Simulation summary

MnFe2Co3 [P-62m] by r²SCAN -> calculated bandgap 0.00 eV
As8P8Te4 [P-1] by r²SCAN -> electronic contribution to the dielectric constant 8.10, lowest Γ-point optical vibrational wavenumber 26 1/cm, highest phonon frequency at Γ with the non-analytical term correction 450 1/cm
BaVF4 [Cmc2_1] by r2SCAN+U -> calculated density 4.72 g/cm^3, energy above the convex hull of competing phases -9 meV/atom
LiMn2O4 [I4_1/amd] by r²SCAN -> calculated density 4.35 g/cm^3, energy above the convex hull of competing phases 18 meV/atom, cohesion energy 4.91 eV/atom, electronic density of states at the Fermi level N(EF) 0.43 per eV per atom; vs expt.: LiMn2O4 (spinel, Fd-3m): density 4.1 g/cm³
Zr4NiZn [I422] by r²SCAN -> ΔEf -0.22 eV/atom
Ag2AuIn5Bi [P3m1] by r²SCAN -> incompressibility 59 GPa
RbLi4Br5 [I-4] by r2SCAN+rVV10 -> net spin moment 0.00 μB/atom
Rb2CrBr4 [P2_1/c] by r2SCAN+rVV10 -> calculated density 3.77 g/cm^3, energy above the convex hull of competing phases 40 meV/atom, cohesion energy 3.17 eV/atom
ZrH3(BH4) [P-43m] by r2SCAN+D4 -> volume per atom 7.3 Å3/atom
BaCrPF [P4/nmm] by r²SCAN -> net spin moment 0.00 μB/atom
Rb2PtH6 [Fm-3m] by r2SCAN+rVV10 -> net spin moment 0.00 μB/atom
Sr2ScGaO5 [Ima2] by r²SCAN -> calculated density 4.82 g/cm^3, energy above the convex hull of competing phases -29 meV/atom, cohesion energy 5.82 eV/atom
CdF2 [R-3m] by r2SCAN+rVV10 -> incompressibility 55 GPa; vs expt.: CdF2 (Fm-3m): bulk modulus 106 GPa
TlBaCl5 [C2/c] by r2SCAN+rVV10 -> ΔEf -1.78 eV/atom
CsKFe4O7 [P312] by r²SCAN -> calculated bandgap 1.38 eV
SiNCl [Pca2_1] by rev-vdW-DF2 -> calculated density 2.43 g/cm^3, energy above the convex hull of competing phases -11 meV/atom
TlY2Cl7 [Cm] by HSE06 -> calculated bandgap 5.28 eV
SrPd2Ga2 [I4/mmm] by r²SCAN -> ΔEf -0.74 eV/atom
Zr2Nb3Re [R-3m] by r²SCAN -> net spin moment 0.00 μB/atom
BaCa2 [I4/mmm] by r²SCAN -> calculated density 2.37 g/cm^3
Rb2AuRhI6 [P21/c] by r2SCAN+rVV10 -> volume per atom 35.5 Å3/atom
GdBiBr6 [R3] by r2SCAN+rVV10 -> calculated bandgap 3.26 eV
K4Sc3SbS8 [C2/m] by r2SCAN+rVV10 -> calculated density 2.97 g/cm^3, energy above the convex hull of competing phases 15 meV/atom, cohesion energy 4.48 eV/atom
CsAg2Sc3Te6 [C2/m] by HSEsol -> calculated minimum direct band gap 1.25 eV, calculated density 5.66 g/cm^3, energy above the convex hull of competing phases -4 meV/atom
BaPb2(PF6)F5 [P-1] by r2SCAN+rVV10 -> calculated density 6.26 g/cm^3, cohesion energy 4.53 eV/atom
LiMgAlF6 [P-31c] by HSE06 -> calculated minimum direct band gap 10.34 eV
BiAuOSe [Cmme] by HSE06+D3 -> net spin moment 0.00 μB/atom
LaThI6 [Pm] by r2SCAN+rVV10 -> net spin moment 0.01 μB/atom
FeO [Fddd] by r2SCAN+U -> volume per atom 15.4 Å3/atom; vs expt.: FeO (R-3m): volume 10.07 Å³/atom (8 K, diffraction)
vacancy-ordered double perovskite Cs2HfCl6 by HSE06 -> calculated minimum direct band gap 5.53 eV; vs expt.: optical gap 5.6 eV (powder, photoluminescence excitation maximum of the intrinsic 375 nm emission)
BaIr2GeSi [P4/nmm] by r²SCAN -> volume per atom 20.9 Å3/atom
Ta2O2N [P-3m1] by r2SCAN+rVV10 -> calculated density 11.88 g/cm^3, energy above the convex hull of competing phases 311 meV/atom, cohesion energy 7.47 eV/atom, electronic density of states at the Fermi level N(EF) 0.25 per eV per atom